DFT results

With DFT-PBEsol, we obtain for Ba3HfTiO7 (space group I4mm) a computed bandgap energy of 1.90 eV. With DFT (LDA), we obtain for LiTaO3 (lithium tantalate) (space group R-3c) a computed bandgap energy of 3.22 eV. Experimentally, LiTaO3 (R3c) has a band gap of 4.8 eV (powder, UV-vis diffuse reflectance).